Calculated properties

At the r²SCAN level, colquiriite lithium calcium aluminum fluoride shows a heat of formation of -3.87 eV per atom.
According to r²SCAN, Cu3Au-type GeMn$_3$ has a heat of formation of -0.13 eV per atom.
At the r2SCAN+rVV10 level, AgSTe in P1 shows a heat of formation of 0.03 eV per atom.
According to r²SCAN, C$_3$La$_2$Ni$_5$ in P4/mbm has a heat of formation of -0.32 eV per atom.
At the r²SCAN level, BaFMnP in P4/nmm shows a heat of formation of -2.24 eV per atom.
According to r²SCAN, bismuth copper oxyselenide (BiCuOSe) in P4/nmm has a heat of formation of -0.72 eV per atom.
At the r2SCAN+U level, cubic perovskite lanthanum cobalt oxide shows a heat of formation of -2.50 eV per atom. As measured, LaCoO3 (R-3c) has a formation enthalpy of -1232 kJ/mol (powder, 298.15 K, acid solution calorimetry).
At the r2SCAN+rVV10 level, F$_2$FeS$_6$ in P$\bar{1}$ shows a heat of formation of -0.63 eV per atom.
At the r²SCAN level, Ba$_3$O$_5$TeYb$_2$ in P4/mmm shows a heat of formation of -3.00 eV per atom.
At the r²SCAN level, Gd3NbO7 in P-1 shows a heat of formation of -3.56 eV per atom.
At the r2SCAN+U level, CuNi$_3$O$_4$ in Cmmm shows a heat of formation of -1.09 eV per atom.
At the r2SCAN+rVV10 level, ordered CdTe$_{0.5}$Se$_{0.25}$S$_{0.25}$ in I$\bar{4}$2m shows a heat of formation of -0.61 eV per atom.
According to r²SCAN, Lu$_5$O$_{12}$Ru$_2$ in C2/m has a heat of formation of -2.96 eV per atom.
According to r²SCAN, pyrite-type RhSe2 in Pa-3 has a heat of formation of -0.46 eV per atom.
According to r²SCAN, lithium zinc thiophosphate (LiZnPS$_4$) in I$\bar{4}$ has a heat of formation of -0.79 eV per atom.
At the r²SCAN level, Ba3SrSi8O8N8 in P1 shows a heat of formation of -2.29 eV per atom.
At the r²SCAN level, Ga$_3$N$_5$Sr$_3$ in P$\bar{1}$ shows a heat of formation of -0.77 eV per atom.
At the r²SCAN level, plutonium(IV) oxide (PuO$_2$) in Fm$\bar{3}$m shows a heat of formation of -3.58 eV per atom. Experimentally, PuO2 (Fm-3m) has a formation enthalpy of -1056.2 kJ/mol (298 K).
At the r²SCAN level, La3MnAlS7 in P63 shows a heat of formation of -2.07 eV per atom.
According to r2SCAN+rVV10, ordered HgTe$_{0.25}$Se$_{0.75}$ in Pmn2$_1$ has a heat of formation of -0.20 eV per atom.
At the r²SCAN level, NaAgO in I4/mmm shows a heat of formation of -0.90 eV per atom.
At the r2SCAN+rVV10 level, SrLa2Se4 in I-42d shows a heat of formation of -2.38 eV per atom.
According to r²SCAN, Nb$_2$Se$_4$V in C2/m has a heat of formation of -1.05 eV per atom.
According to r²SCAN, scandium tellurite (Sc$_2$(TeO$_3$)$_3$) in P2$_1$/c has a heat of formation of -2.08 eV per atom.
According to r²SCAN, La$_5$O$_7$S$_6$V$_3$ in Pmmn has a heat of formation of -2.80 eV per atom.
At the r²SCAN level, O$_8$Sn$_3$Sr$_2$ in C2/m shows a heat of formation of -2.32 eV per atom.
According to r2SCAN+rVV10, Ho$_6$MnTe$_2$ in P$\bar{6}$2m has a heat of formation of -0.73 eV per atom.
According to r2SCAN+rVV10, Bi$_2$S$_2$Se in Immm has a heat of formation of -0.37 eV per atom.
At the r²SCAN level, CeNiC2 in Amm2 shows a heat of formation of -0.34 eV per atom.
At the r²SCAN level, Lu2MnS4 in Fd-3m shows a heat of formation of -1.99 eV per atom.
At the r²SCAN level, fluorite-type LuH2 in Fm-3m shows a heat of formation of -0.76 eV per atom. When it is measured, the formation enthalpy is -208 kJ/mol, or -0.719 eV/atom.
At the r²SCAN level, NaO3 in Imm2 shows a heat of formation of -0.62 eV per atom.